BiGa$_6$P$_2$Sb$_3$ (P3m1, #156) | DFT-LDA | atomic volume: 25.4 Å³/atom
BaIO$_6$Y (P312, #149) | DFT (PBEsol) | formation energy from the elements: -2.07 eV/atom
beryllium cadmium sulfide (BeCd$_3$S$_4$) (I$\bar{4}$2m, #121) | AM05 (remark: doubtful: it includes the strain energy of another functional's geometry) | formation energy from the elements: -0.66 eV/atom
C$_3$H$_7$AsO$_2$ (P$\bar{1}$, #2) | r2SCAN+D3(BJ) | atomic volume: 10.6 Å³/atom
CoNi2InSb (P3m1), on the lattice of PdNi2InSb | PET-OMat-S (machine-learned potential) | bulk modulus K: 80 GPa
Br$_2$Cl$_2$CrRb$_2$ (I4/mmm, #139), magnetic moments reversed on every other (001) plane | PBEsol+U+SOC | net magnetization: 0.00 μ_B/atom
Br$_6$CGa$_4$O (R3m, #160), at a pressure of 1 GPa | rVV10 | calculated band-gap energy: 1.69 eV
zinc aluminate (P$\bar{4}$2m, #111) | HSE06 hybrid DFT | calculated minimum vertical band gap: 5.041 eV
lanthanum nickel cadmium oxide (La$_2$NiCdO$_6$) (R$\bar{3}$, #148) | rSCAN | CBM effective mass: 2.25 m₀
C$_{10}$H$_8$Br$_2$F$_2$Sb$_2$Pd (P$\bar{1}$, #2) | BEEF-vdW | N(E) within ~0.4 eV of E$_F$: 0.169 states/eV per atom
iron nickel sulfide (FeNi$_3$S$_4$) (P$\bar{4}$3m, #215) | PBEsol+DMFT | largest long-lived d-shell local moment in the paramagnetic state: 0.613 Bohr magnetons | largest instantaneous d-shell moment m$_{inst}$: 1.897 Bohr magnetons | quasiparticle mass enhancement factor m*/m$_b$: 1.546
U$_{2}$N$_{2}$Te (I4/mmm, No. 139) | HSE06 hybrid DFT | maximum spin magnetic moment on a single atom: 1.537 Bohr magnetons
intermetallic Y$_2$PdMn$_3$Sn$_4$ (P$\bar{4}$m2, #115) | HSE12 | calculated band-gap energy: 0.00 eV
C$_3$H$_7$PO$_2$ (P$\bar{1}$, #2) | HSE06+D3 | calculated band-gap energy: 5.67 eV
ScAl3BN5 (Cm) | HSE06 hybrid DFT | atomic volume: 10.1 Å³/atom
Mo2Fe3Co (P63/mmc) | MACE-MPA-0 (machine-learned potential) | lowest Γ-point phonon frequency excluding acoustic modes (imaginary reported as negative): 92.18 cm^-1
ordered Ga$_{0.5}$Al$_{0.375}$In$_{0.125}$As$_{0.75}$Sb$_{0.25}$ (Cm, #8) | PET-OMAD-S (machine-learned potential) | atomic volume: 24.9 Å³/atom
NiAg7 (I4/mmm) | DFT (PBEsol) | elastic stiffness coefficient c$_{33}$: 155.5 GPa | elastic stiffness coefficient c$_{44}$: 57.37 GPa | Voigt-Reuss-Hill Poisson ratio ν$_{VRH}$: 0.363 | longitudinal sound velocity v$_l$ (polycrystalline): 4.103 km/s | polycrystalline transverse sound velocity: 1.903 km/s | Debye temperature from elastic constants: 254.0 K
titanium aluminum boride (TiAlB$_4$) (P6/mmm, #191) | r2SCAN meta-GGA | N(E) within ~0.4 eV of E$_F$: 0.188 states/eV per atom
In3BP4 (Amm2) | B3PW91 | calculated band-gap energy: 1.10 eV
tungsten mononitride (P6$_3$mc, #186), biaxially strained by +1.6% in the (0001) plane | r2SCAN meta-GGA | N(E) within ~0.4 eV of E$_F$: 0.344 states/eV per atom | average of the two in-plane principal stresses (tension taken as positive): 9.642 GPa
bismuth thallium iron oxide (BiTl$_2$FeO$_6$) (R3, #146) | HSE06 hybrid DFT (remark: not the ground state) | net magnetization: 0.50 μ_B/atom
UAu2 (P6/mmm) | r2SCAN meta-GGA (remark: not the ground state; doubtful: it relaxed to a cell whose proportions differ from the given one's by over 8%) | formation energy from the elements: -0.48 eV/atom
intermetallic MgTaPtAu (P4/nmm, #129) | DFT (PBEsol) (remark: doubtful) | energy difference ΔE with respect to the P4mm ordered configuration: 17.22 meV/atom
Hf2SnSSe5 (P3m1), -2% biaxial strain in the (0001) plane | rev-vdW-DF2 | ΔE vs. the undeformed cell: 9.163 meV/atom | average of the two in-plane principal stresses (tension taken as positive): -2.985 GPa
lanthanum dititanate (P2$_1$, #4) | AM05 | m$_h$* (harmonic average over directions): 2.237 m₀
Pb3CdS2Se2 (R3m), -2.25% biaxial strain in the (11-20) plane, other dimensions held | TASK | calculated band-gap energy: 1.39 eV
silver aluminium oxide (R3m, #160) | DFT (PBEsol) | atomic volume: 12.3 Å³/atom [measured: AgAlO2 (P63/mmc): volume 11.09 Å³/atom (diffraction)]
intermetallic RuRh$_2$In$_3$ (P4/mmm, #123) | DFT (PBEsol) | N(E) within ~0.2 eV of E$_F$: 0.362 states/eV per atom
intermetallic CoNiAg$_2$Al$_6$ (Amm2, #38) | r2SCAN meta-GGA | formation energy from the elements: -0.14 eV/atom
Ta2O5 (C2/m) | r2SCAN+D3(BJ) | bulk modulus K: 225 GPa
chromium gallium selenide (Cr$_2$Ga$_2$Se$_5$) (P$\bar{3}$m1, #164) | DFT-LDA | Voigt-Reuss-Hill Poisson ratio ν$_{VRH}$: 0.277